| Crystal | Symmetry | Case | Theory | Volume [Å³ per atom] | measured |
|---|---|---|---|---|---|
| TaSi₃C₄ | P3m1, no. 156 | - | PET-OMAD-S (machine-learned potential) | 11.3 | - |
| hexagonal GaP | - | - | PET-MAD-S 1.6 (machine-learned potential) | 20.2 | GaP (F-43m): volume = 20.24 Å³/atom (diffraction) |
| indium scandium aluminum nitride InSc₂AlN₄ | P4̄m2, no. 115 | - | r2SCAN | 13.7 | - |
| BTaC2 | P3m1 | - | r2SCAN | 10.4 | - |
| MgSiPAs | R3m, no. 160 | - | rev-vdW-DF2 | 22.7 | - |
| HfVN2 | P4/mmm | - | PBEsol | 10.3 | - |
| CrCoCl6 | R3 | - | rev-vdW-DF2 | 20.8 | - |
| Cu₂PbNP | P4/mmm, no. 123 | under 4 GPa pressure | WC | 15.1 | - |